According to PBEsol, TaNb2N3 (space group Amm2) ([010] axis strained uniaxially by +3%) has an average volume per atom of 11 A^3/atom.
According to LDA, Au has an average volume per atom of 17 A^3/atom. Measurements on Au (Fm-3m) find a volume of 16.96 Å³/atom (diffraction).
At the MACE-MPA-0 (machine-learned potential) level, ZnSiO3 (space group C2/m) shows an average volume per atom of 10 A^3/atom. As measured, ZnSiO3 (C2/c) has a volume of 11.05 Å³/atom (diffraction).
At the PBE level, Hf2CN (space group R-3m) shows an average volume per atom of 12 A^3/atom.
According to PBEsol, Ag3Cu3Sn2 (space group P-6m2) ([1-100] axis strained uniaxially by +1.2%) has an average volume per atom of 16 A^3/atom.
At the r2SCAN+rVV10 level, Ge2SeTe (space group P21/m) shows an average volume per atom of 26 A^3/atom.
According to PBE, Ce4AuPdCu2 (space group Pmmm) has an average volume per atom of 22 A^3/atom.
According to rigid-ion Morse (force field), Ba2SrTi3O9 (space group P4mm) ((001) plane strained biaxially by -2.4%) (remark: doubtful) has an average volume per atom of 12 A^3/atom.
At the LDA level, Nb2Si3C4Ge (space group R3m) shows an average volume per atom of 13 A^3/atom.
At the PET-OMAD-S+D3(BJ) (machine-learned potential) level, InGa3Se3S (space group P3m1) (+2.25% biaxial strain in the (0001) plane) shows an average volume per atom of 24 A^3/atom.
According to SevenNet-l3i5 (machine-learned potential), TiScO3 (space group R3c) has an average volume per atom of 11 A^3/atom.
At the PET-MAD-S 1.6 (machine-learned potential) level, TiTaNbN3 (space group C2/m) shows an average volume per atom of 10 A^3/atom.